crystal  space group  case  method  remark  result  lab value
VMoTe4  P-6m2  -  rev-vdW-DF2  -  magnetization M 0.14 μ_B/atom  -
silver plumbite  C2/c  -  SCAN  -  cell volume per atom 17.4 Å3/atom  volume 17.30 Å³/atom (diffraction)
MgZn3O4  Pmm2  +0.75% biaxial strain in the (001) plane  HSE06@PBE  -  calculated E_g (direct) 2.900 eV  Mg0.25Zn0.75O (alloy, wurtzite, P63mc): band gap 3.8 eV (film, 300 K, optical absorption)
ZrTaSi2  R-3m  ε_biax = +1% in the (0001) plane  GGA-PBEsol  -  cell length a 3.728 Å; lattice parameter c 17.76 Å; density 7.653 g/cm^3; average nearest-neighbor distance 2.589 Å; d_min(Zr–first shell) 2.660 Å; longest Zr–neighbour distance in the first coordination sphere 2.660 Å  -
Ni3CoSi8  Pm-3m  ε_biax = -1.5% in the (001) plane  GGA-PBEsol  -  E_strain 4.012 meV/atom; average in-plane normal stress (+ tensile, − compressive) -3.353 GPa  -
Sn2PbSrO6  I-42m  -  SevenNet-0 (machine-learned potential)  -  ΔH_f -1.84 eV/atom  -
iron palladium  Pm-3m  -  GGA-PBE  not the ground state  magnetization M 1.72 μ_B/atom  Fe0.5Pd0.5 (alloy, Fm-3m): saturation moment per atom 1.604 μB
ZrTiN2  P4/mmm  -0.5% uniaxial strain along [001]  WC  -  electronic DOS in a window of about ±0.2 eV centered on the Fermi energy 0.425 states/eV per atom  -
L12 Ag3Au  -  -  MACE-MPA-0 (machine-learned potential)  -  ΔH_f -0.04 eV/atom  -
Sc2SrB2O7  R32  -  GGA-PBE  -  average electron effective mass 0.63 m₀  -
HgMg5O6  Cmmm  -  GGA-PBEsol  -  ΔH_f -2.26 eV/atom  -
MnLaBa2O5  P2_1  -  r²SCAN  -  magnetization M 0.44 μ_B/atom  -
Sn3S5Se  P3m1  -  HSE06@PBE  -  calculated E_g (direct) 1.946 eV  -
La2Mg17  P6_3/mmc  biaxially strained by -3% in the (11-20) plane, cell otherwise fixed  PET-MAD-S 1.6 (machine-learned potential)  -  E_strain 15.85 meV/atom; average in-plane normal stress (+ tensile, − compressive) -3.629 GPa  -
ordered Sn0.5Ge0.5Si2N4  Pm  uniaxial strain ε = +1.5% along [001]  SevenNet-0 (machine-learned potential)  -  E_strain 1.584 meV/atom; uniaxial stress (tension positive) 2.956 GPa  -
GeSi5C6  P31m  -  GFN1-xTB (tight binding)  -  hole effective mass (harmonic mean over directions) 0.997 m₀  -